compound & symmetry & system & observed & functional & remark & average volume per atom [A^3/atom] \\
\hline
ScGaN$_{2}$ & P4/mmm & - & - & MACE-MPA-0 (machine-learned potential) & - & 10.8 \\
trigonal selenium & - & +1.6% uniaxial deformation along [11$\bar{2}$0] & unstrained Se (P3121): volume = 26.10 Å³/atom (diffraction) & PET-MAD-S 1.6+D3(BJ) (machine-learned potential) & doubtful: it relaxed to a cell whose proportions differ from the given one's by over 8% & 27.8 \\
α-alumina & R$\bar{3}$c & - & volume = 8.48 Å³/atom (diffraction) & optB88-vdW & - & 8.8 \\
epsilon-ditungsten carbide & - & -0.75% (0001) biaxial strain & - & optB86b-vdW & - & 12.4 \\
Ga$_{3}$NAs$_{2}$ & I$\bar{4}$m2 & - & - & GGA-PBE & - & 19.2 \\
TaNb$_{3}$S$_{4}$Se$_{4}$ & P3m1 & - & - & PBE+D3(BJ) & - & 20.0 \\
Na$_{6}$ZnGa$_{2}$ & C2/m & - & - & GGA-PBE & - & 27.0 \\
chalcopyrite copper gallium diselenide & - & +2.4% (001) biaxial strain & unstrained CuGaSe2 (I-42d): volume = 21.76 Å³/atom (293 K, diffraction) & GGA-PBEsol & - & 22.1 \\
Ga$_{4}$As$_{3}$P & P$\bar{4}$3m & - & - & GGA-PBEsol & - & 22.4 \\
CuGaSeTe & Cm & - & - & GGA-PBEsol & - & 20.5 \\
Ag$_{2}$TaNbO$_{6}$ & R3 & -3% (0001) biaxial strain & - & GGA-PBEsol & - & 11.7 \\
Pb$_{3}$Sn$_{2}$O$_{7}$ & I4/mmm & - & - & SevenNet-l3i5 (machine-learned potential) & - & 15.0 \\